- Al₄InN₅ (R3̄m): PET-OMat-S+D3(BJ) (machine-learned potential) Hill shear modulus 168.5 GPa, isotropic Young's modulus in the Voigt–Reuss–Hill (VRH) scheme 416.1 GPa, C11 517.9 GPa, C12 176.7 GPa, C13 96.71 GPa, C33 575.9 GPa
- In₂ZrHfSc₄ (I4/mmm): PBEsol bulk elastic modulus 79 GPa
- barium germanate (R3̄): r2SCAN atomic volume 14 A^3/atom
- GaAlCu₂Te₄ (I4̄): HSE06 calculated bandgap 1.6 eV [lab value: GaAlCu2Te4 (alloy, I-42d): band gap 1.45 eV (nanostructure)]
- SbBN₂ (P4̄m2): optB88-vdW (remark: doubtful: it relaxed to a cell whose proportions differ from the given one's by over 8%) atomic volume 11 A^3/atom
- In₃AuCu₂Ni₃Pd₃ (P1̄): PBEsol heat of formation -0.2 eV per atom
- mercury sulfide (P4₂/mnm): PET-OMat-S (machine-learned potential) heat of formation -0.1 eV per atom [lab value: HgS (cinnabar, P3121): formation enthalpy -13.9 kcal/mol (red form)]
- monoclinic hafnium molybdate (C2/c), +2% biaxial strain in the (001) plane: PBEsol atomic volume 13 A^3/atom
- InAlMg₆ (P4/mmm): LDA average DOS within approximately ±0.2 eV of the Fermi level 0.426 states/eV per atom
- Ba₆Se₃Te₂S (C2/m): AM05 directionally averaged hole effective mass (harmonic mean) 0.471 mₑ
- AuIrLa (P6̄m2): rSCAN average DOS within approximately ±0.2 eV of the Fermi level 0.974 states/eV per atom, average band velocity magnitude at EF 2.683 10⁵ m/s
- ZnBeSe₂ (I4̄2d): r2SCAN+D4 relative permittivity εr (electronic contribution, averaged over directions) 6.002, long-wavelength index of refraction (isotropic average) 2.450, optical anisotropy Δn (ne − no) -0.032